Sr<sub>2</sub>CdTeO<sub>6</sub> (C2/m), (010) surface plane, 11.5-Å-thick slab | DFT-LDA | theoretical band-gap energy 1.36 eV; vs measured: bulk Sr2CdTeO6 (P21/c): band gap 3.8 eV (powder, diffuse reflectance)
KCO<sub>2</sub>H (Cmcm) | DFT-LDA | theoretical band-gap energy 3.60 eV